Computed values

Experimentally, Zn2NCl (Pna21) has a band gap of 3.21 eV. PBE predicts that Zn2NCl [P-4m2] has a calculated band gap E_g of 0.3 eV.

PBE gives AlGa2PAs2 [#119] a calculated band gap E_g of 1.1 eV.